Calculated properties

Within GGA-PBEsol, PbZnTi2 (space group P4/mmm, No. 123) is found to have a bulk modulus K of 111 GPa.
Within GGA-PBEsol, ZnCuCdAu (space group F-43m, No. 216) is found to have a bulk modulus K of 127 GPa.
Co2AsPO8 (space group P-1, No. 2) was studied in HSE06+D3(BJ), where its bulk modulus K equals 98 GPa.
Within GGA-PBEsol, Au2Cs3I (space group Immm, No. 71) is found to have a bulk modulus K of 10 GPa.
Within PET-OMat-S+D3(BJ) (machine-learned potential), BiIn3ZnTe4 (space group P1, No. 1) is found to have a bulk modulus K of 26 GPa.
3R-copper aluminum dioxide was studied in r2SCAN meta-GGA, where its bulk modulus K equals 189 GPa. Experiment gives it a bulk modulus of 200 GPa (high-pressure X-ray diffraction).
Within PET-MAD-S 1.6 (machine-learned potential), AuSrSi (space group I-4m2, No. 119) is found to have a bulk modulus K of 61 GPa.
Within HSE06 hybrid DFT, CdMnV (space group I4mm, No. 107) is found to have a bulk modulus K of 153 GPa.
Al4Cu2Ni (space group I4/mmm, No. 139) was studied in MACE-MPA-0 (machine-learned potential), where its bulk modulus K equals 122 GPa.
Within MACE-MPA-0 (machine-learned potential), BaAuNaSe2 (space group P2/c, No. 13) is found to have a bulk modulus K of 29 GPa.
Ga2AlPd4Sc (space group P4/mmm, No. 123) was studied in HSE06 hybrid DFT, where its bulk modulus K equals 147 GPa.
Y2Ni4Si2AsP (space group Amm2) was studied in PET-OMat-S (machine-learned potential), where its bulk modulus K equals 134 GPa.
Al5Ru (space group P-3m1, No. 164) was studied in PET-OMat-S (machine-learned potential), where its bulk modulus K equals 98 GPa.
Within r2SCAN meta-GGA, Zr3Li (space group Cmcm, No. 63) is found to have a bulk modulus K of 65 GPa.
Pd2Fe2ScZr3 (space group I4mm, No. 107) was studied in PET-OMat-S (machine-learned potential) (remark: doubtful: it relaxed to a cell whose proportions differ from the given one's by over 8%), where its bulk modulus K equals 123 GPa.
Zr2CaSO8 (space group Cmmm, No. 65) was studied in HISS, where its bulk modulus K equals 221 GPa.